Calculated properties

## w-BN
PBE results
remark: without LO-TO splitting
highest-frequency Γ mode without LO–TO splitting: 1110 cm⁻¹
measured: BN (hexagonal, AA' stacking, P63/mmc): highest zone-centre phonon 1367 cm⁻¹ (infrared spectroscopy)

## CdSiO3 (C2/m, No. 12), under biaxial strain of -4.5% in the (100) plane, other dimensions fixed
MACE-MPA-0 (machine-learned potential) results
strain energy E_s: 60.12 meV atom⁻¹
mean in-plane stress σ_∥ (positive = tensile): -18.49 GPa

## HfPtS4 (P2/m, No. 10)
r2SCAN+D3(BJ) results
cell volume per atom: 20.6 Å3/atom

## TiRuTe (F-43m, No. 216), +3% biaxial strain parallel to (111)
rSCAN results
cell volume per atom: 19.5 Å3/atom